Calculated properties

When rutile-type zirconia is calculated with DFT-PBE, the calculated energy gap is 3.57 eV. Measurements on ZrO2 (P21/c) find a band gap of 5.5 eV.

We ran r2SCAN+U on K₂MnV₂O₇ (No. 12) and found that its calculated energy gap is 2.27 eV.

When Sr₄N₂Se (No. 63) is calculated with DFT-HSE06, the calculated energy gap is 1.18 eV.

We ran DFT-HSE06 on Ca₂SBr₂ (No. 194) and found that its calculated energy gap is 4.62 eV.

We ran r2SCAN+rVV10 on PbGeTe₃ (No. 148) and found that its calculated energy gap is 0.00 eV.

When Cs₂LiGdBr₆ (No. 225) is calculated with DFT-PBE, the calculated energy gap is 2.09 eV.

When RbCaAs (P4/nmm) is calculated with HSEsol, the calculated energy gap is 2.05 eV.

When CsLaRhH₅ (No. 129) is calculated with DFT-HSE06, the calculated energy gap is 0.34 eV.

When Ra₂ZnWO₆ (No. 166) is calculated with DFT-HSE06, the calculated energy gap is 4.46 eV.

When Ge₂SeS (No. 11) is calculated with DD-RSH-CAM with spin-orbit coupling, the calculated energy gap is 1.49 eV. In experiments on Ge2SeS (alloy, Pnma), the band gap is 1.28 eV (optical absorption).

When AuAtO2 (C2/m) is calculated with DFT-HSE06, the calculated energy gap is 0.23 eV.

We ran DFT-r2SCAN on VIr5P (P4/mmm) and found that its calculated energy gap is 0.00 eV.

We ran DFT-PBE on MgPtAl (No. 70) (no spin) and found that its calculated energy gap is 0.00 eV.

When Nb₂B₃ (No. 63) is calculated with DFT-PBE, the calculated energy gap is 0.00 eV.

When LiLuSe2 (I41/amd) is calculated with DFT-HSE06, the calculated energy gap is 2.46 eV.

We ran DD-RSH-CAM with spin-orbit coupling on demicheleite-(Cl) (bismuth sulfochloride) and found that its calculated energy gap is 2.22 eV. Experiment gives it a band gap of 1.89 eV (SbSI type).

We ran DFT-HSE06 on ZrTiBr₄ (No. 31) and found that its calculated energy gap is 0.80 eV.

We ran DFT-PBE on CsMnAs (No. 129) and found that its calculated energy gap is 0.00 eV.

We ran DFT-r2SCAN on KLaTcO₄ (No. 12) and found that its calculated energy gap is 1.24 eV.

When BaSnS2 (P21/c) is calculated with DFT-HSE06, the calculated energy gap is 2.37 eV. Experimentally, BaSnS2 (P21/c) has a band gap of 2.4 eV (monoclinic).

When K2AgBi (Cmcm) is calculated with HSE06 with spin-orbit coupling, the calculated energy gap is 1.12 eV.

When Ir₂TeI₄ (No. 8) is calculated with DFT-HSE06, the calculated energy gap is 1.76 eV.

We ran DFT-HSE06 on CsLiSe (No. 198) and found that its calculated energy gap is 3.46 eV.

When Tl₂ZnSiSe₄ (No. 121) is calculated with HSEsol, the calculated energy gap is 0.85 eV.

We ran DFT-HSE06 on Ca₂AuN (No. 63) and found that its calculated energy gap is 0.00 eV.

When CsNbI4Cl2 (I-4m2) is calculated with HSE06 with spin-orbit coupling, the calculated energy gap is 1.11 eV.

We ran DFT-HSE06 on SiNBr (No. 29) and found that its calculated energy gap is 5.75 eV.

When RbTl4F5 (I4/m) is calculated with HSEsol, the calculated energy gap is 3.61 eV.

When Ba2Pb (Pnma) (start: r²SCAN) is calculated with GW (G0W0 from r2SCAN), the calculated energy gap is 0.43 eV.

When Sr7La2O10 (R-3m) is calculated with DFT-HSE06, the calculated energy gap is 4.72 eV.

When Tl₃Zr₂Br₉ (No. 176) is calculated with DFT-HSE06, the calculated energy gap is 1.47 eV.

When MgNbO₃F (No. 7) is calculated with DFT-r2SCAN, the calculated energy gap is 4.15 eV.